First-principles data

Task: estimate the PBEsol result for thortveitite-type In2Si2O7.
Answer: cell volume per atom 12 Å^3/atom
Experimentally, In2Si2O7 (C2/m) has a volume of 11.89 Å³/atom (300 K, diffraction).

Q: What does optB86b-vdW+U give for rhombohedral CsNiP3O9 in R3, rhombohedral (remark: doubtful)?
A: The hole effective mass m_h* harmonically averaged over directions is 4.375 m_e.

Task: estimate the PBE result for orthorhombic Si2CN4 in Aea2, orthorhombic ((001) in-plane biaxial strain of +2%, no out-of-plane cell relaxation) (remark: doubtful).
Answer: electron effective mass 1.17 m_e

Task: estimate the PBE result for orthorhombic Ni3Cu3Sn2 in Pmm2, orthorhombic ((001) biaxial strain, ε = +1%).
Answer: cell volume per atom 14 Å^3/atom